Calculated properties

Task: estimate the DFT-LDA result for YNi2 in Fd-3m.
Answer: cell volume per atom 14.2 Å^3/atom
In the lab, YNi2 (Fd-3m) shows a volume of 15.36 Å³/atom (diffraction).